Computed values

We ran HSE on GeNBr (Pca21) and found that its E_f is -0.4 eV/atom. We ran r²SCAN on Li2AgF4 (P21/c) and found that its E_f is -2.3 eV/atom. When rhombohedral Mn2FeMoO6 (No. 146) is calculated with r²SCAN, the E_f is -1.9 eV/atom. When B2 ScPt (Pm-3m) is calculated with r²SCAN, the E_f is -1.3 eV/atom. In experiments on ScPt (Pm-3m), the formation enthalpy is -209.6 kJ/mol, or -1.086 eV/atom. When monoclinic Na3Cr(PO4)2 (No. 12) is calculated with r²SCAN, the E_f is -2.5 eV/atom. When tetragonal BaZrN2 (No. 129) is calculated with r2SCAN+rVV10, the E_f is -1.6 eV/atom. We ran r²SCAN on orthorhombic Cs3NaSn4 (No. 63) and found that its E_f is -0.4 eV/atom. When CaGeP2 (Pna21) is calculated with r2SCAN+rVV10, the E_f is -0.6 eV/atom. When rhombohedral HfVAl (No. 166) is calculated with r²SCAN, the E_f is -0.3 eV/atom. When Co8Pt (P-31m) is calculated with r²SCAN, the E_f is 0.0 eV/atom. We ran GGA-PBE on hexagonal NaSrP (No. 186) and found that its E_f is -0.7 eV/atom. We ran r2SCAN+rVV10 on CsSnCl3 (R3c) and found that its E_f is -1.7 eV/atom. We ran HSE on monoclinic FeO (No. 15) and found that its E_f is -1.5 eV/atom. Experimentally, FeO (Fm-3m) has a formation enthalpy of -272 kJ/mol (powder, tabulated thermochemical value). When monoclinic BaReO3Cl3 (No. 4) is calculated with r²SCAN, the E_f is -2.0 eV/atom. We ran HSEsol on Ba2SnBr3Cl3 (P212121) and found that its E_f is -2.1 eV/atom. When orthorhombic CsCdSbTe3 (No. 63) is calculated with r2SCAN+rVV10, the E_f is -0.6 eV/atom. When monoclinic CaBiMn2O6 (No. 11) is calculated with r²SCAN, the E_f is -2.2 eV/atom. We ran r²SCAN on monoclinic Cu2Sc3F15 (No. 10) and found that its E_f is -3.2 eV/atom. When cubic Cs3SbS4 (No. 217) is calculated with r2SCAN+rVV10, the E_f is -1.1 eV/atom. We ran r²SCAN on gamma-LiFeO2 and found that its E_f is -1.9 eV/atom. Measurements on LiFeO2 (cubic, Fm-3m) find a formation enthalpy of -769 kJ/mol (298 K). When triclinic Ba3Ti2O6(O2) (No. 1) is calculated with r²SCAN, the E_f is -3.1 eV/atom. When hexagonal CsNbS2 (No. 194) is calculated with HSE06+D3, the E_f is -1.4 eV/atom. When cubic Cs2HgSbI6 (No. 225) is calculated with r²SCAN, the E_f is -0.9 eV/atom. When monoclinic FeRuO(PO4) (No. 15) is calculated with r2SCAN+U, the E_f is -1.8 eV/atom.